Simulation summary

Formula & Symmetry & Method & Remark & Result & measured \\
\hline
AuFe$_{3}$N & Pm-3m, #221 & DFT-r2SCAN & - & magnetization M 1.63 Bohr magnetons per atom & - \\
BaFeNa$_{2}$O$_{5}$ & P4/nmm, #129 & r2SCAN+U & - & formation enthalpy -1.73 eV/atom & - \\
BHKO$_{5}$P & Cc, #9 & DFT-r2SCAN & - & calculated E$_{gap}$ 6.70 eV & - \\
As$_{2}$CsPtRb & Cmcm, #63 & r2SCAN+rVV10 & - & magnetization M 0.00 Bohr magnetons per atom & - \\
CuAlCl$_{4}$ & P3$_{1}$21, No. 152 & r2SCAN+rVV10 & - & density 2.65 g/cm^3; energy above the convex hull of competing phases 34 meV atom⁻¹; cohesive energy 3.60 eV/atom & - \\
Bi$_{11}$Sb & Pm, #6 & r2SCAN+D4 & - & E$_{exfol}$ 22.3 meV Å⁻² & - \\
K$_{2}$O$_{8}$Pt$_{3}$ & C2/m, #12 & r2SCAN+rVV10 & - & V/N 14.9 Å³/atom & - \\
FeNi & Pnma, #62 & DFT-PBE & - & V/N 11.3 Å³/atom & FeNi (P4/mmm): volume 11.49 Å³/atom (diffraction) \\
BaCaMg & I4mm & DFT-r2SCAN & - & formation enthalpy -0.03 eV/atom & - \\
TiICl2 & Cmcm & r2SCAN+U+rVV10 & - & largest atomic magnetic moment 0.77 μB; saturation magnetization 0.00 T; min(E$_{non}$-FM) − E$_{FM}$ -85 meV per magnetic atom & - \\
HfMoP & P-62m & DFT-r2SCAN & - & magnetization M 0.00 Bohr magnetons per atom & - \\
AsCo$_{2}$LiP & P4/mmm, #123 & DFT-r2SCAN & the magnetic order is undecided & magnetization M 0.05 Bohr magnetons per atom & - \\
CCo$_{2}$GaSr$_{2}$ & Immm, #71 & DFT-r2SCAN & - & largest atomic magnetic moment 1.12 μB; saturation magnetization 0.00 T; unsigned degree of spin polarisation at E$_{F}$ 0.0 %; min(E$_{non}$-FM) − E$_{FM}$ -78 meV per magnetic atom & - \\
ordered NiTe$_{0.25}$S$_{1.75}$ & R3, #146 & DFT-r2SCAN & - & density 4.94 g/cm^3; energy above the convex hull of competing phases 66 meV atom⁻¹; cohesive energy 3.81 eV/atom & - \\
calcite BLuO$_{3}$ & - & DD-r2SCANH with spin-orbit coupling & - & DD-r2SCANH minimum direct gap minus fundamental gap 0.33 eV & - \\
K5Te3 & I4/m & DFT-PBE & - & magnetization M 0.00 Bohr magnetons per atom & - \\